* Nb4CN3 (Cmmm): PET-MAD-S 1.6 (machine-learned potential) volume 11.0 Å³ per atom
* Ba2Cu6In intermetallic (P-3m1): TM volume 19.5 Å³ per atom
* nickel lead bromide NiPbBr6 (R-3): HSE06 volume 29.4 Å³ per atom
* La3RuGa2Zn3 (P-62m): PBEsol volume 21.0 Å³ per atom
* AuPd3 intermetallic (Cmmm), at 4.5 GPa: MACE-MPA-0 (machine-learned potential) volume 15.6 Å³ per atom
* sodium chromium fluoride NaCrF6 (Fm-3m): PBEsol volume 16.7 Å³ per atom
* K5LiSbAs (R3m): PBEsol volume 34.4 Å³ per atom
* Mg2Cd4Se5S (P1): PBEsol volume 26.8 Å³ per atom
* hafnium niobium molybdenum carbide HfNb2MoC4 (C2/m), -1.5% uniaxial strain along [001]: PET-MAD-S 1.6 (machine-learned potential) volume 11.2 Å³ per atom
* silver silicide Ag5Si (Amm2), +2% uniaxial strain along [100]: PET-MAD-S 1.6 (machine-learned potential) volume 17.0 Å³ per atom
* MnFe intermetallic (P6mm): MEAM (force field) volume 12.2 Å³ per atom
* Au3Ag4 intermetallic (Immm), +2.25% uniaxial strain along [100]: EAM (force field) volume 16.9 Å³ per atom
* yttrium manganese nickel phosphide Y2MnNi4P3 (P-4m2): PBEsol volume 13.9 Å³ per atom
* Hf2PtSe3Te3 (Cm): rev-vdW-DF2 volume 26.3 Å³ per atom
* tungsten molybdenum titanium telluride W2MoTiTe8 (P3m1): rev-vdW-DF2 volume 25.8 Å³ per atom
* lanthanum palladium boride LaPd3B (Pm-3m): HSE06 volume 16.9 Å³ per atom; vs observed: volume 15.13 Å³/atom (diffraction)
* calcium iron nickel phosphide Ca2FeNi3P4 (P-4m2): PET-OMat-S (machine-learned potential) (remark: not the ground state) volume 14.5 Å³ per atom
* barium lead oxide BaPb2O3 (C2/c), at 2 GPa: PBEsol volume 20.3 Å³ per atom
* alpha-AlF3 (R-3c): PET-MAD-S 1.6 (machine-learned potential) volume 10.7 Å³ per atom; vs observed: volume 10.90 Å³/atom (diffraction)
* Ru3PtNiAl5 intermetallic (P4mm): MACE-MPA-0 (machine-learned potential) volume 13.5 Å³ per atom
* TaNbW2Co8 intermetallic (P3m1), -4.5% uniaxial strain along [1-100]: PET-OMat-S (machine-learned potential) volume 12.1 Å³ per atom
* Mg2PN3 (Cmc21): PBEsol volume 10.8 Å³ per atom; vs observed: volume 10.87 Å³/atom (diffraction)
* BaSrTiS4 (P21/m): PBEsol volume 26.0 Å³ per atom
* tantalum tungsten vanadium sulfide Ta2WVS8 (Imm2), at 0.5 GPa: LDA volume 17.1 Å³ per atom
* BeCd2Se2Te (P3m1): SCAN0 volume 26.2 Å³ per atom
* ordered Al0.875In0.125P (P-3m1): r²SCAN+D3(BJ) volume 16.4 Å³ per atom
* TiNb4 (C2/m): vdW-DF2 volume 18.9 Å³ per atom
* Ta3Ir3Cu4 intermetallic (P3m1): MACE-MPA-0 (machine-learned potential) volume 14.7 Å³ per atom
* InLuGe2O7 (C2/m): MACE-MPA-0 (machine-learned potential) volume 13.6 Å³ per atom
* 211 MAX phase Ti2AlC, -1% uniaxial strain along [1-100]: r²SCAN volume 13.8 Å³ per atom
* iron iodide FeI4 (I-42m): HSE06+D3(BJ) (remark: doubtful: it relaxed to a cell whose proportions differ from the given one's by over 8%) volume 35.8 Å³ per atom
* bismuth sulfide Bi3S4 (R-3m): r²SCAN+D3(BJ) volume 26.2 Å³ per atom